Compound	Space group	Case	Method	ΔHf [eV per atom]	observed
cubic perovskite lithium strontium hydride	-	-	DFT-PBE	-0.51	-
orthorhombic Co₄MnSc	Cmmm, No. 65	-	DFT-r2SCAN	-0.12	-
rhombohedral Ni₉Ta₂Y	R-3m, No. 166	-	DFT-r2SCAN	-0.26	-
Ca2ZnWO6	P21/c	-	DFT-r2SCAN	-2.71	-
tetragonal AlNiRbF₇	P4mm, No. 99	-	DFT-r2SCAN	-2.94	-
monoclinic Co₃C₂O₁₀Se₂	C2/m, No. 12	-	r2SCAN+U	-1.20	-
monoclinic H₃OAlF₄	P2₁, No. 4	-	r2SCAN+rVV10	-2.48	-
orthorhombic SnNiAc	Pnma, No. 62	spin polarization neglected	DFT-r2SCAN	-0.53	-
orthorhombic HfRb₂Se₃	Cmcm, No. 63	spin polarization neglected	DFT-PBE	-1.36	-
Na3LiW2O8	R-3m	-	DFT-HSE06	-2.17	-
rhombohedral SnSr₂GeO₆	R-3, No. 148	-	DFT-r2SCAN	-2.46	-
hexagonal Ta₃YN₄	P6₃/mmc, No. 194	-	DFT-r2SCAN	-1.43	-
orthorhombic barium titanium trisulfide (BaTiS₃)	Cmc2₁, No. 36	-	DFT-r2SCAN	-1.95	-
monoclinic BaPbC₂O₆	Pm, No. 6	-	r2SCAN+rVV10	-1.99	-
tetragonal AgLi₂F₄	I4/mmm, No. 139	-	DFT-r2SCAN	-2.27	-
Zn2AlCr3O8	R-3m	-	DFT-r2SCAN	-2.43	-
trigonal Na₄BCO₃	P-31m, No. 162	-	DFT-PBE	-1.28	-
orthorhombic selenium oxydifluoride (SeOF₂)	Ama2, No. 40	-	DFT-r2SCAN	-1.41	-
Cs5S2Cl	P21/c	-	r2SCAN+rVV10	-1.51	-
cubic PbHgNa₂	F-43m, No. 216	-	DFT-r2SCAN	-0.25	-
orthorhombic Re₂MgCeB₈	Amm2, No. 38	-	DFT-r2SCAN	-0.39	-
tetragonal GdLa₂O₄Br	P4/mmm, No. 123	-	r2SCAN+rVV10	-3.52	-
tetragonal ZnHgO₂	I-4m2, No. 119	-	DFT-r2SCAN	-0.90	-
cubic molybdic oxide (MoO₃)	Pm-3m, No. 221	-	DFT-r2SCAN	-1.95	MoO3 (orthorhombic, Pnma): formation enthalpy = -745 kJ/mol (298 K)
orthorhombic AlCuY	Cmcm, No. 63	-	DFT-r2SCAN	-0.41	-
trigonal Ag₂CaLiP₂	P-3m1, No. 164	-	DFT-r2SCAN	-0.56	-
tetragonal BiNaCs₂I₆	I4/m, No. 87	-	DFT-r2SCAN	-1.24	-
triclinic GdCs₅O₃S	P1, No. 1	-	DFT-PBE	-1.57	-
monoclinic indium manganite (MnInO₃)	Cc, No. 9	-	DFT-r2SCAN	-1.91	-
orthorhombic hafnium titanate (HfTiO₄)	Pnc2, No. 30	-	DFT-r2SCAN	-3.54	HfTiO4 (orthorhombic alpha-PbO2 type, disordered, Pbcn): formation enthalpy = -2034 kJ/mol, or -3.513 eV/atom (powder, 298 K, oxide-melt solution calorimetry with tabulated oxide enthalpies)
trigonal ZrBa₂N₂	P-3m1, No. 164	-	vdW-DF-cx	-1.05	-
rhombohedral IrNaSe₂	R-3m, No. 166	-	r2SCAN+rVV10	-0.70	-